Compound & Space group & Case & Theory & Remark & Result & expt. \\
\hline
tetragonal GeSn2Zn3O6 & P4mm & - & r2SCAN+rVV10 & - & volume 15 Å³/atom & - \\
tetragonal Ru4FeGa5 & P4/mmm & - & GGA-PBEsol & doubtful & spin polarisation near the Fermi level -17.38 % & - \\
Be3ZnTe3S & Imm2 & Cm order with 42% unlike pairs & GGA-PBEsol & - & energy of formation -0.4 eV/atom & - \\
rhombohedral In6AlAs5Sb2 & R3m & - & r²SCAN & - & volume 30 Å³/atom & - \\
tetragonal Hf3GeO8 & I-42m & - & r²SCAN & - & bulk modulus 230 GPa & - \\
monoclinic InAl3BAs5 & Cm & - & MACE-MPA-0 (machine-learned potential) & - & volume 23 Å³/atom & - \\
monoclinic NiV2Ge2 & C2/m & fixed NiTi2Ge2 cell & r²SCAN & doubtful: the average over energy may be far from the value at the Fermi level itself, and can even change the other way & density of states within about 0.2 eV of the Fermi level 0.660 states/eV per atom & - \\
cubic HfNiAgAl & F-43m & - & HSE & - & calculated band gap 0.0 eV & - \\
rhombohedral VHfTaS6 & R3 & fixed VHfTaSe6 cell & rev-vdW-DF2 & - & density of states within about 0.2 eV of the Fermi level 0.546 states/eV per atom; spin polarisation near the Fermi level 97.93 %; largest spin moment on one atom 1.614 μB & - \\
Ba2PdO2F2 & I4/mmm & - & HSE & doubtful & calculated smallest direct gap 1.733 eV & - \\
Chevrel-phase Mo3S4 & - & - & DFT-LDA & doubtful: it includes the strain energy of another functional's geometry & energy of formation -0.9 eV/atom & - \\
NaCl-type CdS & - & (111) in-plane biaxial strain of +3.6% & GGA-PBEsol & - & energy relative to the unstrained cell 20.08 meV/atom; mean in-plane stress, positive in tension 4.377 GPa & - \\
monoclinic GaSb3S3Te3 & Pm & -0.5% axial strain in the [010] direction & r2SCAN+D3(BJ) & - & reflectance at 589 nm 53.84 %; refractive index at 589 nm 4.631; extinction coefficient at 589 nm 2.902; refractive index at 193 nm 1.194; extinction coefficient at 193 nm 1.712 & - \\
trigonal Tl2LiMnH6 & P-3m1 & - & r2SCAN+rVV10 & - & energy of formation 0.0 eV/atom & - \\
tetragonal Pd5AuIn4 & P4/mmm & under biaxial strain of +3% in the (100) plane, other dimensions fixed & GGA-PBEsol & - & density of states within about 0.2 eV of the Fermi level 0.383 states/eV per atom; energy relative to the unstrained cell 25.40 meV/atom; mean in-plane stress, positive in tension 7.556 GPa & - \\
4H-ZnS & - & (11-20) in-plane biaxial strain of -0.5% & G0W0+BSE & - & reflectance at 589 nm 19.12 %; refractive index at 589 nm 2.554 & unstrained ZnS (phase not stated): refractive index = 2.356 (Ag-activated) \\
monoclinic Fe2Co7Pd3 & Cm & - & r²SCAN & doubtful: it relaxed to a cell whose proportions differ from the given one's by over 8% & volume 12 Å³/atom & - \\
tetragonal Ir2HgGa & P4_2/mmc & - & GGA-PBEsol & - & volume 15 Å³/atom & - \\
tetragonal Zr2Si & P4/nmm & - & r²SCAN & - & volume 20 Å³/atom & Zr2Si (I4/mcm): volume = 19.39 Å³/atom (diffraction) \\
tetragonal TiFe3Al2 & P4/mmm & under biaxial strain of -3.6% in the (001) plane, other dimensions fixed & GGA-PBEsol & - & mean distance to the nearest neighbour 2.423 Å; shortest distance from Ti to its first shell of neighbours 2.432 Å; longest distance from Ti to its first shell of neighbours 2.432 Å & - \\
orthorhombic CaMg2CdTe3Se & Fmm2 & - & HSE & - & density 5.081 g/cm³; mean distance to the nearest neighbour 2.889 Å & - \\
cubic CaH2 & Fm-3m & (001) in-plane biaxial strain of -1% & r²SCAN & - & volume 13 Å³/atom & unstrained CaH2 (Pnma): volume = 12.25 Å³/atom (150 K, diffraction) \\
orthorhombic CBr2Se4 & Pna2_1 & +1.5% axial strain in the [010] direction & rVV10 & doubtful: it relaxed to a cell whose proportions differ from the given one's by over 8% & calculated smallest direct gap 1.187 eV & - \\
PbCd4Se2Te3 & I-4m2 & - & PET-OMat-S (machine-learned potential) & - & volume 36 Å³/atom & - \\
tetragonal HfWO4 & P-42_1m & - & PET-OMat-S (machine-learned potential) & doubtful: it relaxed to a cell whose proportions differ from the given one's by over 8% & volume 13 Å³/atom & - \\
tetragonal Hf4MnFe3 & P4/mmm & at p = 2 GPa & r²SCAN & - & lattice constant a 3.114 Å; lattice constant c 12.51 Å; density 12.82 g/cm³; mean distance to the nearest neighbour 2.690 Å; shortest distance from Hf to its first shell of neighbours 2.678 Å; longest distance from Hf to its first shell of neighbours 2.721 Å & - \\
monoclinic BeAs2 & C2/c & - & revTPSS & - & mean electron mass 0.16 m_e & - \\
monoclinic Ca4Hf3TiO11 & Pm & - & r²SCAN & - & mean distance from the Ca site to its first shell of neighbours 2.406 Å & - \\
rhombohedral BaSrLa2N2O2 & R3m & R3m ordering, 30% unlike pairs & HSE & - & calculated band gap 0.9 eV & - \\
orthorhombic Ag13In3 & Amm2 & - & MACE-MPA-0 (machine-learned potential) & - & bulk modulus 72 GPa & - \\
tetragonal Ba2GaO3Br & P4/nmm & - & GGA-PBEsol & - & static permittivity 17 & - \\
La2TaNbO8 & C2 & +1.6% biaxial strain in the (100) plane & GGA-PBEsol & - & hole mass (harmonic mean over directions) 1.849 m_e & - \\